Task: estimate the r²SCAN result for TaZn2Ga in P4/mmm.
Answer: formation energy -0.19 eV per atom

Task: estimate the r²SCAN result for MoAlB MAB phase in Cmcm.
Answer: formation energy -0.49 eV per atom
In experiments on it, the formation enthalpy is -132 kJ/mol (layered orthorhombic MoAlB, ceramic, 298 K, thermal analysis and calorimetry with literature data for MoB and Al).

Task: estimate the r²SCAN result for Be27PoS26 in R3m.
Answer: formation energy -1.09 eV per atom

Q: What does r²SCAN give for Cs2SnTe3 in C2/m?
A: The formation energy is -0.89 eV per atom.

Task: estimate the r²SCAN+rVV10 result for BaBeTe2 in I-42d.
Answer: formation energy -1.16 eV per atom

Task: estimate the LDA result for OsGe2 (osmium digermanide) in C2/m.
Answer: formation energy -0.13 eV per atom

Q: What does r²SCAN give for MnPd in P4/mmm (no spin)?
A: The formation energy is 0.62 eV per atom.

Q: What does r²SCAN+rVV10 give for C15 PrOs2?
A: The formation energy is -0.03 eV per atom.

Q: What does r²SCAN give for SrLaCuTiO6 in P2/c?
A: The formation energy is -2.85 eV per atom.

Task: estimate the r²SCAN result for ScNbC2 in I41/amd.
Answer: formation energy -0.73 eV per atom

Q: What does r²SCAN give for Na2B5C2N3 in C222_1?
A: The formation energy is -0.80 eV per atom.

Task: estimate the r²SCAN result for CsTi9N12 in C2/m.
Answer: formation energy -1.60 eV per atom

Q: What does r²SCAN+rVV10 give for K14Zn3As6O in R-3?
A: The formation energy is -0.61 eV per atom.

Q: What does r²SCAN give for Zn15PdTe15 in Pmn2_1?
A: The formation energy is -0.52 eV per atom.

Q: What does r²SCAN+rVV10 give for LaY2O3(OH)Se in R-3m?
A: The formation energy is -3.17 eV per atom.

Task: estimate the r²SCAN result for BaCaS2 in R-3m.
Answer: formation energy -2.39 eV per atom